{"formula": "TiTa2AgZnSn2Ge", "sg": "Pbcm", "xc": "r²SCAN", "atomic volume [Å^3/atom]": 18.7}
{"formula": "Ba3Ti6Ta2O21", "sg": "P63/mcm", "xc": "r²SCAN", "atomic volume [Å^3/atom]": 12.8}
{"formula": "CuAuVO5", "sg": "Cmme", "xc": "r²SCAN+U", "ρ [g cm⁻³]": 5.80}
{"formula": "WFeSi2", "sg": "P21", "xc": "r²SCAN", "maximum local moment m_max [μB]": 1.89, "saturation magnetisation μ_0M_s [T]": 0.00, "magnitude of the spin polarization at the Fermi level [%]": 0.00, "energy advantage of parallel spin alignment over the best alternative arrangement [meV per magnetic atom]": -22}
{"formula": "La3O4F", "sg": "R-3m", "xc": "r²SCAN", "heat of formation [eV/atom]": -3.82}
{"formula": "Y3FeNi", "sg": "C2/m", "case": "(001) surface", "xc": "r²SCAN", "surface energy σ [J/m2]": 0.76}
{"formula": "LaMn2Ge2", "sg": "I4/mmm", "xc": "r²SCAN", "maximum local moment m_max [μB]": 3.72, "saturation magnetisation μ_0M_s [T]": 0.00, "magnitude of the spin polarization at the Fermi level [%]": 0.00, "energy advantage of parallel spin alignment over the best alternative arrangement [meV per magnetic atom]": -113, "experiment": "ordered moment 3.13 μB (for Mn, roughly, the total of in-plane spiral and ferromagnetic components, at 28 K, by neutron diffraction, on a powder), saturation moment per atom 0.62 μB (single crystal, 0 K, magnetization)"}
{"formula": "Sr2Sb2Te3", "sg": "R-3m", "xc": "rev-vdW-DF2", "heat of formation [eV/atom]": -0.90}
{"formula": "NiBe3", "sg": "Pm-3m", "xc": "r²SCAN", "atomic volume [Å^3/atom]": 8.4}
{"formula": "Sr8Ru4WTeO24", "sg": "C2/m", "xc": "r²SCAN", "magnetic moment per atom [μ_B/atom]": 0.00}
{"formula": "AgBI4", "sg": "P-42c", "xc": "r²SCAN", "atomic volume [Å^3/atom]": 38.3}
{"formula": "Ir3Pt2P2", "sg": "P63/mmc", "xc": "r²SCAN+rVV10", "atomic volume [Å^3/atom]": 15.2}
{"formula": "RuIrO3", "sg": "P2/m", "xc": "r²SCAN", "maximum local moment m_max [μB]": 0.47, "saturation magnetisation μ_0M_s [T]": 0.01, "magnitude of the spin polarization at the Fermi level [%]": 1}
{"formula": "Sc4B", "sg": "Cmcm", "xc": "r²SCAN", "heat of formation [eV/atom]": -0.17}
{"formula": "Mg2NiRh5Si2", "sg": "P4/mbm", "xc": "PBEsol", "atomic volume [Å^3/atom]": 14.1}
{"formula": "NaLiLu2(NO3)8(001) surface", "sg": "P1", "xc": "r²SCAN", "surface energy σ [J/m2]": 0.21}
{"formula": "Ta(BF4)F4", "sg": "C2/m", "xc": "r²SCAN", "magnetic moment per atom [μ_B/atom]": 0.00}
{"formula": "Cr2Ga2C", "sg": "P63/mmc", "case": "j: 1.08, double counting: fixed, bands: r2scan, kelvin: 600", "xc": "r²SCAN+DMFT at 600 K with J = 1.08 eV and a fixed double counting", "magnetic-ion contribution to the states at the poorer edge of the DMFT gap (0 if there is no gap or a wide band sets it) [%]": 0.00}
{"formula": "Mg2ZrAu", "sg": "C2/m", "xc": "r²SCAN", "ρ [g cm⁻³]": 6.75, "signed distance to the hull of all other phases (positive above) [meV per atom]": 70, "atomization energy per atom [eV/atom]": 3.48, "DOS(EF) [per eV per atom]": 0.60}
{"formula": "ordered Ge0.5Si0.5O2", "sg": "I-4", "xc": "AFQMC on cohesion (with the RPA's size correction)", "cohesive energy from auxiliary-field quantum Monte Carlo [eV/atom]": 5.72, "correlation fraction of the cohesive energy (E_coh^corr/E_coh) [%]": 34}
{"formula": "ScZn11", "sg": "Pm-3m", "xc": "r²SCAN", "magnetic moment per atom [μ_B/atom]": 0.00}
{"formula": "Ti11Ni9Pt4", "sg": "C2/c", "xc": "r²SCAN", "heat of formation [eV/atom]": -0.63}
{"formula": "MgCO3·5H2O", "sg": "P-1", "xc": "HSE06", "computed band gap Eg [eV]": 6.69}
{"formula": "Cu4FeTiO6", "sg": "Cm", "xc": "r²SCAN+U", "maximum local moment m_max [μB]": 3.92, "saturation magnetisation μ_0M_s [T]": 0.00, "energy advantage of parallel spin alignment over the best alternative arrangement [meV per magnetic atom]": -13}